vdW-DF-cx run on monoclinic HfNb2S9 (P2_1/m), spin polarization neglected finished: volume = 18.2 Å³/atom
r²SCAN run on orthorhombic PrPaNi2In (Cmmm) finished: volume = 20.7 Å³/atom
r²SCAN+rVV10 run on tetragonal LiAuGa2Te4 (I-4) finished: volume = 29.3 Å³/atom
r²SCAN run on trigonal LiCaMgPTe (P3m1) finished: volume = 23.6 Å³/atom
r²SCAN+rVV10 run on monoclinic CuInSn2S4 (P2_1) finished: volume = 24.5 Å³/atom
r²SCAN run on h-MgO (P63/mmc) finished: volume = 11.0 Å³/atom; vs experiment: MgO (Fm-3m): volume = 9.28 Å³/atom (77 K, diffraction)
GGA-PBEsol run on Pd2Te3 (R-3c) finished: volume = 23.6 Å³/atom
r²SCAN+rVV10 run on orthorhombic Zn2InOF5 (Cmm2) finished: volume = 12.1 Å³/atom